Simulation summary

compound & symmetry & case & measured & method & remark & result \\
\hline
Hf₂TiS₂Se₄ & P3m1, No. 156 & -1.5% biaxial strain in the (0001) plane & - & HSE06+D3(BJ) & doubtful & calculated band gap 0.37 eV \\
Nb₂V₃Fe intermetallic & R-3m, No. 166 & - & - & SevenNet-l3i5 (machine-learned potential) & - & formation energy -0.17 eV/atom \\
Cu₄SnSiS₆ & Cm, No. 8 & -3.6% biaxial strain in the (001) plane, other dimensions held & - & r2SCAN meta-GGA & without LO-TO splitting & highest zone-center phonon 566 cm-1 \\
Cd₄SSe₃ & Pm, No. 6 & - & - & r2SCANh & - & calculated smallest direct gap 1.714 eV \\
Al₄NP₂As & Pmm2, No. 25 & - & - & DFT (PBEsol) & doubtful & mean electronic relative permittivity 9.219; long-wavelength refractive index (mean over directions) 3.036 \\
GaAl₃Sb₃As & Pmm2, No. 25 & - & - & r2SCAN meta-GGA & without LO-TO splitting & highest zone-center phonon 347 cm-1 \\
BaSiN2 & I-42d & - & - & PET-MAD-S 1.6 (machine-learned potential) & - & elastic constant C11 272.2 GPa; elastic constant C12 70.30 GPa; elastic constant C13 121.5 GPa; elastic constant C33 153.2 GPa; elastic constant C44 -1170 GPa \\
Ti₃S₂Se₄ & P-3m1, No. 164 & - & - & HSE06+D3(BJ) & - & lowest optical phonon at the zone centre (negative if imaginary) 34.54 cm⁻¹ \\
Zr₃S₄Te₂ & P3m1, No. 156 & -3% biaxial strain in the (0001) plane & - & HSE12s & - & density of states within about 0.2 eV of the Fermi level 0.221 states/eV per atom \\
MgInGaTe₂S₂ & P1, No. 1 & - & - & DFT (PBEsol) & - & formation energy -0.64 eV/atom \\
Y₂FeZnC (yttrium iron zinc carbide) & P4/mmm, No. 123 & - & - & HSEsol & - & volume 17.3 Å³/atom \\
PtS (platinum sulfide) & P4₂/mmc, No. 131 & -4.5% biaxial strain in the (100) plane & unstrained PtS (P42/mmc): volume 18.36 Å³/atom (diffraction) & MS-PBEl & - & volume 17.6 Å³/atom \\